At the rev-vdW-DF2 level, hexagonal gallium monoselenide (P-6m2, No. 187) shows a formation energy of -0.56 eV per atom. Measurements on GaSe (P-6m2) find a formation enthalpy of -159 kJ/mol (298 K).